DFT-PBE run on Co4AlSiO8 (I-4m2), Sn substituting for Co, 1 in 8 finished: cell parameter a = 5.875 Å, c-axis lattice parameter = 8.272 Å, average distance from the dopant site to its 6 nearest neighbors = 2.086 Å, change in cell volume per atom = 2.961 %
DFT-PBEsol run on sulvanite-type Cu3VSe4, Cl(Se) center, 1 in every 16 substituted finished: cell parameter a = 5.527 Å, average distance from the dopant site to its 4 nearest neighbors = 2.425 Å, change in cell volume per atom = 0.567 %
DFT-PBE run on TiTaSi2 (Immm) finished: cell parameter a = 3.577 Å, unit cell dimension b = 4.551 Å, c-axis lattice parameter = 7.526 Å, density = 7.724 g cm⁻³, nearest-neighbor distance averaged over all atoms = 2.583 Å, closest atom–atom distance = 2.570 Å
DFT-PBEsol run on Pb3GeI8, two-dimensional structure finished: cell parameter a = 4.431 Å, unit cell dimension b = 15.49 Å, nearest-neighbor distance averaged over all atoms = 3.120 Å, geometric thickness (center to center of the outermost atoms) = 3.800 Å, mean Ge–neighbor distance (6 nearest neighbors) = 3.011 Å
DFT-r2SCAN run on ordered CdAs0.5P1.5 (C2) finished: cell parameter a = 9.136 Å, unit cell dimension b = 7.678 Å, c-axis lattice parameter = 4.539 Å
DFT-r2SCAN run on ScZrGa2Ge2 (C2) finished: cell parameter a = 3.887 Å, unit cell dimension b = 13.88 Å, c-axis lattice parameter = 3.976 Å
DFT-r2SCAN run on Ta3Nb3C2B4 (P-3m1), Cl substituting for C, 1 in 6 finished: cell parameter a = 3.263 Å, c-axis lattice parameter = 15.89 Å, average distance from the dopant site to its 6 nearest neighbors = 2.581 Å, change in cell volume per atom = 3.350 %
DFT-PBE run on Al6As5P (P31m) finished: cell parameter a = 6.954 Å, c-axis lattice parameter = 6.597 Å, density = 3.410 g cm⁻³, nearest-neighbor distance averaged over all atoms = 2.441 Å, closest atom–atom distance = 2.397 Å
DFT-PBE run on ordered Hf0.5Zr0.5O2 (Pban), Y(Zr) center, 1 in every 4 substituted finished: cell parameter a = 5.161 Å, unit cell dimension b = 5.248 Å, c-axis lattice parameter = 5.149 Å, average distance from the dopant site to its 4 nearest neighbors = 2.291 Å, change in cell volume per atom = 2.071 %
DFT-PBEsol run on BaSeO3 (P21/m) finished: cell parameter a = 4.645 Å, unit cell dimension b = 5.642 Å, c-axis lattice parameter = 6.792 Å, density = 5.156 g cm⁻³, nearest-neighbor distance averaged over all atoms = 1.924 Å, conventional unit cell angle β = 107.0 ° [measured: a = 4.677, b = 5.645, c = 6.851 Å (single crystal, single-crystal X-ray diffraction, on the paper's own axes)]
DFT-PBEsol run on Mn3Ge (P63/mmc) finished: cell parameter a = 5.086 Å, c-axis lattice parameter = 4.106 Å, density = 8.573 g cm⁻³, nearest-neighbor distance averaged over all atoms = 2.478 Å, closest atom–atom distance = 2.456 Å [measured: a = 5.347 Å (D0_19, composition Mn3.4Ge)]
DFT-PBE run on rock salt HfN (Fm-3m) finished: cell parameter a = 4.549 Å, density = 13.59 g cm⁻³, nearest-neighbor distance averaged over all atoms = 2.274 Å, closest atom–atom distance = 2.274 Å [measured: a = 4.527 Å (powder X-ray diffraction), density = 13.8 g/cm³]